Compound & Space group & Case & Functional & Remark & Highest optical phonon frequency at Γ [cm⁻¹] & measured \\
\hline
Ti$_2$Ni$_2$Ga & Cmmm, #65 & - & SevenNet-l3i5 (machine-learned potential) & doubtful: it relaxed to a cell whose proportions differ from the given one's by over 8%; without LO-TO splitting & 282 & - \\
Rb$_2$NaHgF$_6$ & Fm-3m, #225 & on the lattice of Rb2NaZnF6 & HSE06 & without LO-TO splitting & 516 & - \\
MgCdGe$_2$As$_4$ & I-4, #82 & at 3 GPa & PET-OMat-S (machine-learned potential) & without LO-TO splitting & 304 & - \\
NbTi$_2$RuN$_4$ & P3m1, #156 & - & PET-MAD-S 1.6 (machine-learned potential) & without LO-TO splitting & 667 & - \\
PtAu & R-3m, #166 & - & PET-OMAD-S (machine-learned potential) & without LO-TO splitting & 170 & - \\
In3Al4P7 & R3m & - & PET-OMat-S (machine-learned potential) & without LO-TO splitting & 450 & - \\
beta-MoNi$_4$ & - & - & r2SCAN & without LO-TO splitting & 261 & - \\
1T-SnS$_2$ & - & -0.8% biaxial strain in the (10-10) plane & CHGNet 0.3.0+D3(BJ) (machine-learned potential) & without LO-TO splitting & 274 & unstrained SnS2 (P-3m1): highest zone-centre phonon 339 cm⁻¹ (single crystal, room-temperature far-infrared reflectivity) \\
InGa3Al2P6 & P3m1 & - & PBEsol & without LO-TO splitting & 453 & - \\
RuPb2 & I4/mcm & at 3 GPa & HSE06 & without LO-TO splitting & 200 & - \\
BaGaAs & P3m1, #156 & - & PBEsol & without LO-TO splitting & 173 & - \\
LaLuCu$_2$O$_2$Se$_2$ & P4mm, #99 & -1% biaxial strain in the (100) plane & r2SCAN+D4 & without LO-TO splitting & 505 & - \\